LuHf2IrGeAs(001) (space group Pmmn), sites: 1 | RPA, on RPBE's structures | adsorption energy of CO in the RPA: -0.48 eV
Ca2GaSbO6 (space group P2_1/c) | an optimally tuned hybrid (PBE-based, with a spin-orbit correction) | calculated excess of the least direct gap over the band gap, by the optimally tuned hybrid: 0.12 eV
WNiP2 (space group P6_3/mmc) | r2SCAN | density: 9.41 g/cm³ | energy above competing phases: -49 meV/atom | cohesive energy: 5.36 eV/atom | states at Fermi level: 0.24 per eV per atom
Sc2AsS (space group P4/nmm) | r2SCAN | volume: 19.1 Å³/atom
β-PbO | HSE06 | calculated band gap: 2.96 eV; vs experiment: band gap = 2.7 eV (at an unstated temperature)
BaSrCuH4F (space group Ama2) | the study of doping limits (r2SCAN+rVV10, against HSE06's band edges) | n-type doping limit below the conduction-band bottom: 1.11 eV
KLaTeSe (space group R3m) | the study of doping limits (r2SCAN+rVV10, against HSE06's band edges) | p-type doping limit above the valence-band top: 0.41 eV | n-type doping limit below the conduction-band bottom: -0.26 eV | higher doping limit: 0.41 eV
Cs6K2Au5Br3 (space group P4/mmm) | HSE06 | calculated band gap: 0.61 eV
HfTi2Tl2C2 (space group R-3m) | r2SCAN | volume: 16.2 Å³/atom
Al2S3 (space group R3m) | vdW-DF3-opt2 | energy of formation: -1.15 eV/atom; vs experiment: Al2S3 (P61): formation enthalpy = -172.9 kcal/mol (298 K, combustion microbomb calorimetry)
ZrZnSi(013) (space group Pnma) | r2SCAN | surface energy: 1.55 J/m2
Pt4AgAu (space group P3m1) | r2SCAN | net moment: 0.00 μB/atom
Mg2CdZn7Te2O16 (space group C222_1) | HSE06 | calculated band gap: 2.92 eV
Ti25Mo5N29 (space group P4/m) | PBEsol | bulk modulus: 308 GPa
Na5WSbSe8 (space group I-4m2) | HSE06 | calculated band gap: 2.05 eV
CuGeSbI3 (space group P-3m1) | r2SCAN | net moment: 0.00 μB/atom
Sr7Ti6Nb2O24 (space group R32) | HSE06 | calculated band gap: 3.37 eV
BiFeO4 (space group Cmmm) | r2SCAN+U | net moment: 0.00 μB/atom
LiYMgSe3 (space group C2/m) | r2SCAN+rVV10 | static permittivity that screens a point charge: 17.7
Ni2GaSn(010) (space group Pmn2_1) | r2SCAN (remark: on (010), next to Ni) | transition-state energy for splitting H2 in r2SCAN: 0.23 eV | energy of H2's fragments side by side in r2SCAN: -0.05 eV
PbY6Ge2S14 (space group P3) | HSE06 | calculated band gap: 2.11 eV
CsSnTe2 (space group P-1) | r2SCAN+rVV10 | shear modulus: 5 GPa | Young's modulus: 13 GPa
LiGdSiO4 (space group Pnma), compare: structure | RPBE | volume in RPBE: 13.08 Å³ per atom | formation energy in RPBE: -2.814 eV per atom | largest moment on an atom in RPBE: 6.80 μB
Sr6Ti5O14(O2)2 (space group P2_1/c) | r2SCAN+U | density: 4.93 g/cm³ | energy above competing phases: 26 meV/atom
Bi3Sb2Br2F13 (space group Cc) | HSE06 | calculated least direct gap: 4.84 eV | calculated band gap with spin-orbit coupling: 3.69 eV
Li2Ni5O6 (space group P-3m1) | r2SCAN+U+rVV10 | bulk modulus: 146 GPa
UAuSn (space group P63mc) | r2SCAN | energy of formation: -0.48 eV/atom
SrPd2As2 (space group P4/mmm) | r2SCAN | net moment: 0.00 μB/atom
Bi2MgO6 (space group P42/mnm) | HSE06 | calculated band gap: 1.09 eV; vs experiment: optical gap = 1.61 eV (diffuse reflectance)
RbNaDy2O4 (space group R-3m) | r2SCAN | volume: 15.4 Å³/atom
Ca9Ge2S8(100) (space group Cm) | r2SCAN (remark: may be polar) | surface energy: 0.45 J/m2
TlScO2 (space group R-3m), (10-17) surface | r2SCAN+rVV10 (remark: may be polar) | surface energy: 0.83 J/m2